* Sn3SeTe2 (No. 12): optB88-vdW (remark: doubtful: it includes the strain energy of another functional's geometry) formation energy -0.3 eV per atom
* SnSi2Ge3 (P3m1): GFN1-xTB (tight binding) volume per atom 25 Å³/atom
* Pb2AsTaS6 (No. 12): DFT (PBE) (remark: doubtful) electron band mass 0.14 m₀
* NbReSe2Te2 (No. 10): rev-vdW-DF2 volume per atom 23 Å³/atom
* stannite Cu2HgSiTe4 (I-42m): SevenNet-0 (machine-learned potential) volume per atom 29 Å³/atom
* Co3Au3Sn2 (No. 25), fixed Co3Cu3Sn2 cell: DFT (PBEsol) total magnetic moment per atom 0.0 μ_B/atom
* NbWS4 (No. 8): optB88-vdW formation energy -1.2 eV per atom
* Li3Co4NbO8 (C2/m): r2SCAN meta-GGA largest local spin magnetic moment μ_spin 2.650 μB
* Cs2S3 (Cmc21), -1% biaxial strain in the (010) plane: DFT (PBEsol) largest S–ligand distance in the first coordination shell 2.090 Å, out-of-plane strain ε_⊥ for the (010) orientation 0.985 %
* hcp La (No. 194), biaxial ε_∥ = +1%, (0001) plane: r2SCAN meta-GGA DOS within ~0.2 eV of E_F 1.457 states/eV per atom, mean carrier speed at the Fermi energy 4.461 10⁵ m/s
* Y2C3 (No. 220), biaxial ε_∥ = +2.25%, (001) plane: DFT (PBEsol) volume per atom 14 Å³/atom
* PbSiCl6 (C2), -1.2% uniaxial strain along [100]: HSE06@PBE computed E_gap 4.5 eV
* Gd5Cd2Sb6 (No. 55): PBE+U computed gap between occupied and unoccupied bands at the sampled k-points (may overestimate the band gap, reported as 0 below 0.1 eV) 0.00 eV
* K2NaCl3 (No. 164), biaxial ε_∥ = +0.75%, (0001) plane: DFT (PBEsol) low-frequency dielectric constant 6
* WMo (Cmme): r2SCAN meta-GGA DOS within ~0.2 eV of E_F 0.489 states/eV per atom, mean carrier speed at the Fermi energy 7.752 10⁵ m/s, Hill shear modulus 144.8 GPa, E_VRH 373.6 GPa, Poisson's ratio (Voigt–Reuss–Hill average) 0.290, polycrystalline longitudinal elastic wave velocity v_l 5.777 km s⁻¹
* GaSb: PET-OMAD-S (machine-learned potential) theoretical Vickers hardness (H_v, empirical model) 3.937 GPa, polycrystalline longitudinal elastic wave velocity v_l 3.852 km s⁻¹, polycrystalline transverse sound velocity 2.162 km s⁻¹, Debye temperature (elastic) 234.5 K [experimental value: microindentation hardness = 469 kgf/mm² (zinc blende, 20 g load, PMT-3 microhardness tester), longitudinal speed of sound = 4.26 km/s (298 K), transverse speed of sound = 2.52 km/s, Debye temperature = 274 K (zincblende, 200 K, calorimetric)]
* ordered ScGa0.5Al0.5S3 (No. 146): GW (G0W0@PBE) computed minimum direct band gap 2.833 eV
* zinc-blende AlAs (F-43m), +3% shear strain between [001] and [110]: HSE06@PBE computed minimum direct band gap 2.392 eV [experimental value: unstrained AlAs (F-43m): smallest direct gap = 3.1 eV]
* cubic NaNbO3: r2SCAN meta-GGA volume per atom 12 Å³/atom [experimental value: volume = 12.24 Å³/atom (diffraction)]
* ordered GaP0.6As0.4 (No. 160): GFN1-xTB (tight binding) (remark: without LO-TO splitting) highest-frequency Γ mode without LO–TO splitting 336 cm⁻¹
* AlGaN2 (P3m1): HSE06@PBE computed minimum direct band gap 4.206 eV
* ordered Hf0.125Zr0.875N (No. 12), biaxial ε_∥ = -0.75%, (001) plane: DFT (PBEsol) largest Zr–ligand distance in the first coordination shell 2.294 Å, out-of-plane strain ε_⊥ for the (001) orientation 0.661 %
* YScAlN3 (No. 44): DFT (PBEsol) harmonic average of the effective mass of holes over crystal directions 0.376 m₀
* ordered CdS0.5Te0.25Se0.25 (No. 99): rVV10 computed E_gap 0.0 eV
* Au2CuSn3 (C2/m), -1% uniaxial strain along [010]: DFT (PBEsol) volume per atom 21 Å³/atom
* CdMn2O5 (Cmcm): r2SCAN meta-GGA total magnetic moment per atom 0.8 μ_B/atom
* TaIrCo2 (No. 123), [110]–[001] shear strain: +3.38%: DFT (PBEsol) computed E_gap 0.0 eV
* Ba2CaTi3O9 (No. 164), fixed Ba2SrTi3O9 cell: vdW-DF-C09 harmonic average of the effective mass of holes over crystal directions 1.123 m₀
* WP (P-6m2): DFT-LDA volume per atom 14 Å³/atom [experimental value: WP (Pnma): volume = 14.39 Å³/atom (diffraction)]
* ScLuTi2O6 (No. 164): MACE-MPA-0 (machine-learned potential) volume per atom 12 Å³/atom
* MnRhNiSi (No. 216): PET-OMat-S (machine-learned potential) (remark: without LO-TO splitting) highest-frequency Γ mode without LO–TO splitting 253 cm⁻¹
* 1T-TaSe2 (P-3m1): PET-MAD-S 1.6 (machine-learned potential) (remark: doubtful: it includes the strain energy of another functional's geometry) formation energy -0.9 eV per atom